| formula | symmetry | system | experiment | method | remark | result |
|---|---|---|---|---|---|---|
| Hf₂ZrGe₂ | P4/mbm, No. 127 | - | - | HSE06 | - | N(E) within ~0.2 eV of EF 0.535 states/eV per atom |
| La₂CuN₃ | Immm, No. 71 | -1.2% biaxial strain in the (100) plane | - | GGA-PBEsol | - | N(E) within ~0.2 eV of EF 0.621 states/eV per atom; highest spin moment of any atom 0.103 μ_B; energy relative to the unstrained structure 3.798 meV atom⁻¹; mean in-plane stress (negative in compression) -3.679 GPa |
| WZnAl₂ | I4/mmm, No. 139 | - | - | MS-PBEl | - | N(E) within ~0.2 eV of EF 0.078 states/eV per atom |
| rock-salt HfC | - | - | - | GGA-PBEsol | - | N(E) within ~0.2 eV of EF 0.142 states/eV per atom |
| rhombohedral Bi | R-3m | +2.25% shear strain between [1-100] and [11-20] | - | BEEF-vdW | doubtful: the k-mesh, or the interpolation on it, may be too coarse | N(E) within ~0.2 eV of EF 0.114 states/eV per atom |
| SrLi2Cu | Cmcm | - | - | r²SCAN | - | bulk modulus B0 22 GPa |
| In₃AlN₃As | P3m1, No. 156 | on the lattice of In3AlN3P | - | r²SCAN | - | average nearest-neighbor distance ⟨dNN⟩ 2.114 Å; mean As-site bond distance (CN = 4) 2.529 Å |
| TaTiSi3C5 | Cm | - | - | SG4 | - | calculated bandgap 0.00 eV |
| antifluorite Rb₂O | - | at 1.5 GPa | - | TASK | - | calculated bandgap 4.06 eV |
| TiRuNi₂Si₅ | P3m1, No. 156 | - | - | r²SCAN | - | V/N 14.0 Å³ per atom |
| ordered LaCd₀.₅Zn₀.₅BiO | P4̄m2, No. 115 | - | - | sX-LDA | - | calculated bandgap 0.62 eV |
| orthorhombic-I HfO2 | Pbca | +2% uniaxial strain along [100] | unstrained HfO2 (Pbca): volume = 11.04 Å³/atom (diffraction) | r²SCAN | - | V/N 11.0 Å³ per atom |